According to PBEsol, cubic Nb-Mn compound NbMn (Pm-3m) has a cell volume per atom of 13.9 Å3/atom. According to r2SCAN+rVV10, orthorhombic La-Ir-Ni compound La2Ir2Ni (Immm) ((001)-plane biaxial strain: +4.5%, cell clamped out of plane) has a density of electronic states g(E) within roughly 0.2 eV on either side of the Fermi level of 0.509 states/eV per atom, a strain energy of 69.08 meV/atom and a mean in-plane stress σ∥ (positive = tensile) of 10.45 GPa. At the HSE12s level, SnPb2SSe2 (P-3m1) shows a calculated minimum direct band gap of 0.372 eV. At the r²SCAN level, rhombohedral strontium sulfide (SrS) (R3m) shows a cell volume per atom of 27.8 Å3/atom. In the lab, SrS (Fm-3m) shows a volume of 27.26 Å³/atom (diffraction). According to r2SCAN+rVV10, rhombohedral nickel chromium fluoride (NiCrF6) (R-3) has a heat of formation of -2.61 eV/atom. According to r²SCAN, tetragonal Pt-Sn compound Pt5Sn2 (P4/mmm) has a density of electronic states g(E) within roughly 0.2 eV on either side of the Fermi level of 0.195 states/eV per atom. According to BEEF-vdW, monoclinic Bi3AsS2Se4 (Cm) has an electron band mass of 0.24 m₀. According to GW (G0W0@PBE), cubic Ti-Nb compound TiNb (Fd-3m) has a density of electronic states g(E) within roughly 0.2 eV on either side of the Fermi level of 1.946 states/eV per atom and an average Fermi velocity of 3.027 10⁵ m/s.